DFT results

hybrid DFT (HSE06) run on Nb4RuAlN2 in P-6m2 finished: theoretical Eg = 0.0 eV
DFT (r2SCAN) run on Mn2LaSi2 in I4/mmm, tetragonal (remark: doubtful) finished: cell parameter a = 4.003 Å, unit-cell edge length c = 10.88 Å, mean distance to the closest neighbouring atom = 2.557 Å [expt.: a = 4.108, c = 10.685 Å (diffraction)]
DFT-PBEsol run on ordered Ge0.5Si0.5O2 in I41md, tetragonal finished: volume = 9 Å³ per atom
EV93 run on BiCaS2Cl in C2/m, monoclinic finished: average ε∞ = 5.190, long-wavelength refractive index n∞ averaged over polarisation directions = 2.278